Computed values

When tetragonal PbTiO3 in P4mm (+0.5% biaxial strain in the (001) plane) is calculated with SCAN (remark: doubtful: it relaxed to a cell whose proportions differ from the given one's by over 8%), the computed smallest direct gap is 2.988 eV. When La1 Lu1 O8 Ta2 in C2 ((100) plane strained biaxially by -2.4%) is calculated with HSE06@PBE, the computed smallest direct gap is 5.923 eV. When Al1 B3 N4 in Imm2 is calculated with GFN1-xTB (tight binding) (remark: doubtful: it relaxed to a cell whose proportions differ from the given one's by over 8%), the computed smallest direct gap is 1.394 eV. When Cd1 Cl2 in R-3m ((0001) plane strained biaxially by +1.5%) is calculated with DFT (LDA), the computed smallest direct gap is 3.367 eV. As measured, unstrained Cd1 Cl2 (R-3m) has a band gap of 6.4 eV (single crystal, near-normal-incidence reflectance). We ran PBE+D3(BJ) on Ga4 Se3 Te1 in P3m1 and found that its computed smallest direct gap is 0.423 eV. We ran r2SCAN+rVV10 on Ba2ZrPbO6 in Fm-3m and found that its computed smallest direct gap is 2.707 eV. We ran HSE06@PBE on O5 Ta2 in C2/m and found that its computed smallest direct gap is 5.137 eV. In the lab, O5 Ta2 (Amm2) shows a band gap of 4.0 eV (powder, diffuse reflectance). We ran DFT-PBE on Sr3ZrHf2O9 in P4/mmm and found that its computed smallest direct gap is 3.719 eV.